Calculated properties

Formula & observed & Functional & Bulk modulus [GPa] \\
\hline
wurtzite InP & InP (F-43m): bulk modulus = 71 GPa (from measured elastic constants) & DFT (PBE) & 60 \\